Calculations on a neutral missing zirconium atom (v<sub>Zr</sub>) in ZrScSi (P-62m) (27-atom cell) with DFT-r2SCAN yield a density of states within about 0.4 eV of the Fermi level of 0.888 states/eV per atom. Calculations on CdS (P42/mnm) with DFT-r2SCAN yield a theoretical band gap of 1.71 eV. In experiments on CdS (P63mc), the band gap is 2.5 eV.